First-principles data

PET-OMAD-S+D3(BJ) (machine-learned potential) gives a Rb-for-K substitution (8-fold site) in K3TaO8 (potassium tantalum oxide) (space group I-42m, #121) (1 out of 6) a substitution energy E_sub of 0.09 eV.
MACE-MPA-0 (machine-learned potential) predicts that ScLa2FeO6 (scandium lanthanum iron oxide) (space group R-3, #148) (remark: not the ground state) has an average volume per atom of 13.0 Å³/atom.
LDA gives the (100) surface of K2PtH4 (potassium platinum hydride) (space group I4/mmm, #139) (5.7 Å thick film) (remark: doubtful: it includes the strain energy of another functional's geometry) a surface energy of 0.30 J/m2.
PBEsol predicts that intermetallic Cs3RbAu7Sn2 (space group R3m, #160) has an electronic DOS in a window of about ±0.4 eV centered on the Fermi energy of 0.261 states/eV per atom and a mixing energy relative to Cs4Au7Sn2 and Rb4Au7Sn2 in the R-3m structure of 1.604 meV/atom.
PBE+D3(BJ) predicts that In3GaTe2Se2 (space group Cm, #8) has a calculated lowest direct band-gap energy E_dir of 0.207 eV.
PBEsol gives the (11-20) surface of ZrTaC2 (zirconium tantalum carbide) (space group R-3m, #166) (9.6 Å thick film) a surface energy of 3.58 J/m2.
PBEsol predicts that Ga4ScAl3O12 (gallium scandium aluminum oxide) (space group P1, #1) has an E_form of -2.54 eV atom⁻¹.
r2SCAN gives the intermetallic NiCu5(010) surface (space group C2/m, #12) (11.3 Å thick film) (remark: doubtful) an electronic DOS in a window of about ±0.2 eV centered on the Fermi energy of 0.383 states/eV per atom.
PET-OMAD-S (machine-learned potential) predicts that TaNbN2 (space group P-6m2) has a G_H of 193.9 GPa, a polycrystalline Young's modulus (Hill) of 480.3 GPa, a C11 of 540.7 GPa, a C12 of 177.5 GPa, a C13 of 158.6 GPa and a C33 of 695.0 GPa.
PBEsol gives the Ga3As2Sb(010) surface (space group Imm2, #44) (18.6 Å thick film) a surface energy of 0.69 J/m2.
PBE gives the NbSiC2(11-20) surface (space group P6_3mc, #186) (8.0 Å thick film) an electronic DOS in a window of about ±0.2 eV centered on the Fermi energy of 0.416 states/eV per atom.
revPBE+D3(BJ) predicts that an atomically thin sheet of SnZnSe2 (tin zinc selenide) (space group R3m, #160) (N = 2 layers) (remark: doubtful) has an ionization potential of 4.47 eV.
PBEsol predicts that the intermetallic Li2Au5(100) surface (space group C2/m, #12) (9.4 Å thick film) has a mean NN distance of 2.720 Å, a slab thickness d between the centres of the outermost atoms of 8.257 Å and a shortest nearest-neighbor distance of 2.676 Å.
LAK predicts that neutral antisite Se on the Ni sublattice in millerite-type NiSe (calculated in a cell of 30 atoms) has an electronic DOS in a window of about ±0.4 eV centered on the Fermi energy of 0.531 states/eV per atom.
HSE06 predicts that an atomically thin sheet of WS2 (tungsten sulfide) (space group P6_3/mmc, #194) (N = 2 layers) has an ionization potential of 5.70 eV. Measurements on WS2 (R3m) find an ionisation energy of 5.74 eV (film, 1 layer).
PBEsol predicts that the (10-10) surface of Hf2S (hafnium sulfide) (space group P6_3/mmc, #194) (11.6 Å thick film) has a mean NN distance of 2.557 Å, a slab thickness d between the centres of the outermost atoms of 10.40 Å and a shortest nearest-neighbor distance of 2.499 Å.
PBEsol predicts that Al5As4Sb (space group I-4m2, #119) has a unit-cell parameter a of 4.091 Å and a length of lattice vector c of 28.82 Å.
HSE06@PBE gives the alpha-PbO2-type GeO2(100) surface (6.6 Å thick film) a CBM depth below vacuum of 6.29 eV.
PBEsol predicts that the HT-clinoenstatite MgSiO3(001) surface (4.9 Å thick film) has an ionization potential of 5.79 eV.
PBE gives the neutral Si vacancy in stishovite (SiO2) (48-atom supercell, Si-rich conditions) a formation energy E_f of 13.68 eV.
LDA predicts that the (110) surface of Pb2SeTe (space group P4mm) (9.5 Å film) has a calculated band gap of 0.56 eV. Measurements on bulk PbSe0.5Te0.5 (alloy, Fm-3m) find a band gap of 0.3 eV (300 K, optical gap).
PBEsol gives a Bi-for-Sb substitution in pyrargyrite (Ag3SbS3) (1 out of 4) a unit-cell parameter a of 10.77 Å, a length of lattice vector c of 8.917 Å, an average distance from the dopant site to its 3 nearest neighbors of 2.609 Å and a change in average atomic volume of 0.232 %.
PBE predicts that the (100) surface of ZrTi2O (zirconium titanium oxide) (space group Cmmm, #65) (4.7 Å thick film) has a mean NN distance of 2.148 Å, a slab thickness d between the centres of the outermost atoms of 2.616 Å and a shortest nearest-neighbor distance of 2.075 Å.
HSE06 predicts that Mo2SeTe3 (space group P3m1, #156) has a calculated largest spacing between adjacent energy levels near the Fermi level of 1.030 eV and a calculated energy gap between occupied and unoccupied states of 1.030 eV.